Simulation summary

HSE gives Ni2P (Fm-3m, no. 225) a wavenumber of the lowest-lying optical phonon at the Brillouin zone centre (negative if imaginary) of 232.6 1/cm. r²SCAN+rVV10 predicts that ordered W0.75Mo0.25SeTe (Pmm2, no. 25) has a wavenumber of the lowest-lying optical phonon at the Brillouin zone centre (negative if imaginary) of 20.72 1/cm. r²SCAN predicts that HfZr3Ag8 (Immm) (on the lattice of HfZr3Pd8) has a wavenumber of the lowest-lying optical phonon at the Brillouin zone centre (negative if imaginary) of -36.58 1/cm. r²SCAN gives LuBiO3 (R-3, no. 148) (under 4 GPa pressure) a wavenumber of the lowest-lying optical phonon at the Brillouin zone centre (negative if imaginary) of 108.3 1/cm, an ε∞ (isotropic average) of 5.200, an isotropically averaged refractive index n(λ → ∞) of 2.280 and a double refraction (ne − no) of -0.043. GGA-PBEsol predicts that vacancy-ordered double perovskite Rb2SnCl6 (Fm-3m) has a wavenumber of the lowest-lying optical phonon at the Brillouin zone centre (negative if imaginary) of 18.77 1/cm. PET-MAD-S 1.6+D3(BJ) (machine-learned potential) gives ZrTeSe2S2 (P-1) a wavenumber of the lowest-lying optical phonon at the Brillouin zone centre (negative if imaginary) of 29.42 1/cm. PBEsol+D3(BJ) gives KBaP (F-43m, no. 216) a wavenumber of the lowest-lying optical phonon at the Brillouin zone centre (negative if imaginary) of 122.7 1/cm. r²SCAN predicts that Zr5Zn (P-62m) (+0.75% shear strain between [1-100] and [11-20]) has a wavenumber of the lowest-lying optical phonon at the Brillouin zone centre (negative if imaginary) of 70.66 1/cm. GGA-PBEsol gives 8H-SiC (P63mc, no. 186) (under 6 GPa pressure) a wavenumber of the lowest-lying optical phonon at the Brillouin zone centre (negative if imaginary) of 109.6 1/cm, an ε∞ (isotropic average) of 7.098, an isotropically averaged refractive index n(λ → ∞) of 2.664 and a double refraction (ne − no) of 0.040. Measurements on SiC (8-layer polytype, P63mc) find a size of the birefringence of 0.0377 (doped, at 584 nm, interference fringes in a prism). Measurements on SiC (phase not stated) at ambient pressure find an electronic permittivity of 6.5. Measurements on SiC (wurtzite, P63mc) at ambient pressure find a refractive index of 2.648 (at 589.5 nm). PET-OMAD-S (machine-learned potential) predicts that Rh2InSn (P4/mmm, no. 123) has a wavenumber of the lowest-lying optical phonon at the Brillouin zone centre (negative if imaginary) of 102.8 1/cm. PET-OMAD-S (machine-learned potential) predicts that MoSi2-type Ti2Pd ([100] axis strained by -2.25%, remaining dimensions unchanged) has a wavenumber of the lowest-lying optical phonon at the Brillouin zone centre (negative if imaginary) of 165.2 1/cm. MACE-MPA-0 (machine-learned potential) gives CuHg2InTeS3 (P1, no. 1) a wavenumber of the lowest-lying optical phonon at the Brillouin zone centre (negative if imaginary) of 27.38 1/cm. PET-MAD-S 1.6 (machine-learned potential) predicts that InAl5AsSb5 (P3m1, no. 156) (+3% (11-20) biaxial strain, out-of-plane dimension fixed) has a wavenumber of the lowest-lying optical phonon at the Brillouin zone centre (negative if imaginary) of 31.40 1/cm. GGA-PBEsol predicts that 2H-AlP has a wavenumber of the lowest-lying optical phonon at the Brillouin zone centre (negative if imaginary) of 97.85 1/cm, a κl,avg (300 K) of 74.07 W/(m K), a lattice thermal conductivity κ⊥ (normal to c) at 300 K of 74.72 W/(m K), a c-axis κ_lat at 300 K of 72.78 W/(m K) and an average κL at 300 K (isotopically pure) of 74.07 W/(m K). As measured, AlP (F-43m) has a thermal conductivity of 0.9 W/(cm K) (300 K). As measured, AlP (cubic, F-43m) has a thermal conductivity of 92 W/(m K). As measured, AlP (zincblende, F-43m) has a thermal conductivity of 0.9 W/(cm K), or 90 W/(m K). GGA-PBEsol gives Cu3CdZn2O6 (P3m1, no. 156) (remark: doubtful) a wavenumber of the lowest-lying optical phonon at the Brillouin zone centre (negative if imaginary) of 28.00 1/cm. AM05 predicts that Mg2PdNi (P4/mmm) has a wavenumber of the lowest-lying optical phonon at the Brillouin zone centre (negative if imaginary) of 111.3 1/cm. HSE06+D3(BJ) predicts that ordered AuBr0.5I0.5 (P-421m, no. 113) (under 1 GPa pressure) has a wavenumber of the lowest-lying optical phonon at the Brillouin zone centre (negative if imaginary) of 25.32 1/cm. r²SCAN gives LiCuGa2Se2S2 (C2, no. 5) (+2.4% (010) biaxial strain, out-of-plane dimension fixed) a wavenumber of the lowest-lying optical phonon at the Brillouin zone centre (negative if imaginary) of 74.98 1/cm. rVV10 predicts that WSeCl4 (P-1, no. 2) has a wavenumber of the lowest-lying optical phonon at the Brillouin zone centre (negative if imaginary) of 39.70 1/cm. GGA-PBEsol gives Mn3Ni2 (Immm, no. 71) a wavenumber of the lowest-lying optical phonon at the Brillouin zone centre (negative if imaginary) of 97.95 1/cm. PET-OMAD-S (machine-learned potential) gives ordered W0.5Mo0.5Pt (Cmmm, no. 65) a wavenumber of the lowest-lying optical phonon at the Brillouin zone centre (negative if imaginary) of 60.01 1/cm. GGA-PBEsol gives LaMn2AlGaB (P4mm, no. 99) a wavenumber of the lowest-lying optical phonon at the Brillouin zone centre (negative if imaginary) of 130.1 1/cm. GGA-PBEsol predicts that In2S (Cmcm, no. 63) (biaxial ε∥ = -4.5%, (001) plane) has a wavenumber of the lowest-lying optical phonon at the Brillouin zone centre (negative if imaginary) of -45.64 1/cm. PET-OMat-S (machine-learned potential) predicts that V2Ni (Fmmm, no. 69) (biaxial ε∥ = +2%, (010) plane) has a wavenumber of the lowest-lying optical phonon at the Brillouin zone centre (negative if imaginary) of 133.4 1/cm.